Calculated properties

Q: What does PET-OMAD-S (machine-learned potential) give for CsKAgSbCl6 (F-43m)?
A: The V/N is 29.2 Å^3/atom.

Q: What does rev-vdW-DF2 give for HfTaTe4 (P2/m)?
A: The V/N is 28.1 Å^3/atom.

Task: estimate the PET-OMat-S (machine-learned potential) result for Mn2AlB2 MAB phase.
Answer: V/N 9.0 Å^3/atom
Experiment gives it a volume of 9.35 Å³/atom (diffraction).

Task: estimate the PET-OMat-S (machine-learned potential) result for MnFeNi2 (Pmmm).
Answer: V/N 11.7 Å^3/atom

Task: estimate the PET-OMAD-S (machine-learned potential) result for ScInGaAlSe6 (R3).
Answer: V/N 22.6 Å^3/atom

Q: What does GFN1-xTB (tight binding) give for Si2GeC (P-4m2)?
A: The V/N is 16.3 Å^3/atom.

Task: estimate the PBE result for In3Ga2P3SbAs (Pm).
Answer: V/N 26.6 Å^3/atom

Q: What does PET-MAD-S 1.6+D3(BJ) (machine-learned potential) give for CdI2-type MgI2 (P-3m1)?
A: The V/N is 33.8 Å^3/atom.
Experimentally, MgI2 (P-3m1) has a volume of 34.18 Å³/atom (150 K, diffraction).

Task: estimate the PET-OMat-S (machine-learned potential) result for AlInN2 (P-4m2).
Answer: V/N 13.1 Å^3/atom

Q: What does PBEsol give for Ti3MoN2 (Imm2)?
A: The V/N is 12.2 Å^3/atom.

Task: estimate the r²SCAN result for Ti2ZrCN2 (I4mm).
Answer: V/N 10.7 Å^3/atom

Task: estimate the PBE result for Rb2Se3 (Cmc21).
Answer: V/N 35.4 Å^3/atom
In experiments on it, the volume is 34.02 Å³/atom (diffraction).

Task: estimate the PBEsol result for IrRh2Al3 (C2/m).
Answer: V/N 13.2 Å^3/atom

Task: estimate the PET-OMat-S (machine-learned potential) result for Fe4TeS7 (R3).
Answer: V/N 14.1 Å^3/atom

Task: estimate the PBEsol result for PbSnSe2 (P4/mmm).
Answer: V/N 27.5 Å^3/atom

Q: What does EAM (force field) give for Ag (Cmcm)?
A: The V/N is 17.2 Å^3/atom.
In the lab, Ag (Fm-3m) shows a volume of 16.87 Å³/atom (diffraction).

Task: estimate the PBEsol result for W2MoSi6 (C222).
Answer: V/N 13.3 Å^3/atom

Task: estimate the PBEsol result for L11 NiCu.
Answer: V/N 10.8 Å^3/atom

Task: estimate the r²SCAN result for ZrTa2Si6 (C222).
Answer: V/N 15.1 Å^3/atom

Task: estimate the PET-OMat-S (machine-learned potential) result for W2CoB2 (Immm).
Answer: V/N 10.3 Å^3/atom
In experiments on W2CoB2 (Immm), the volume is 10.26 Å³/atom (diffraction).

Q: What does PBEsol give for BaFe2P2 (I4/mmm)?
A: The V/N is 17.4 Å^3/atom.
Measurements on it find a volume of 18.35 Å³/atom (diffraction).

Q: What does PET-MAD-S 1.6 (machine-learned potential) give for AlB3N3P (Cm)?
A: The V/N is 9.9 Å^3/atom.

Task: estimate the r²SCAN result for Mg2CdSe2S (Cmc21).
Answer: V/N 25.8 Å^3/atom

Q: What does r²SCAN give for KLaTi2O6 (I-42m)?
A: The V/N is 11.9 Å^3/atom.

Task: estimate the PET-OMat-S (machine-learned potential) result for In4GaSbAs4 (Imm2).
Answer: V/N 29.7 Å^3/atom

Task: estimate the PBEsol result for fcc La (Fm-3m).
Answer: V/N 33.8 Å^3/atom
Experiment gives La (Fm-3m) a volume of 37.13 Å³/atom (diffraction).

Task: estimate the PET-OMAD-S (machine-learned potential) result for PdSn4 (Ccce).
Answer: V/N 23.5 Å^3/atom
Measurements on PdSn4 (Ccce) find a volume of 23.55 Å³/atom (diffraction).

Q: What does r²SCAN give for PbHg2SeTe2 (Cm)?
A: The V/N is 33.9 Å^3/atom.

Q: What does PBEsol give for Ge (Cmcm)?
A: The V/N is 24.8 Å^3/atom.
When Ge (Fd-3m) is measured, the volume is 22.64 Å³/atom (298 K, diffraction).

Q: What does PBE+D3(BJ) give for Hf2ZrSe5Te (Cm)?
A: The V/N is 25.1 Å^3/atom.

Q: What does PET-MAD-S 1.6 (machine-learned potential) give for TiO2 (Pnma)?
A: The V/N is 16.0 Å^3/atom.
In experiments on TiO2 (P42/mnm), the volume is 10.41 Å³/atom (diffraction).

Q: What does PBEsol give for KTaO3 (C2/m)?
A: The V/N is 15.7 Å^3/atom.
Measurements on KTaO3 (Pm-3m) find a volume of 12.69 Å³/atom (298 K, diffraction).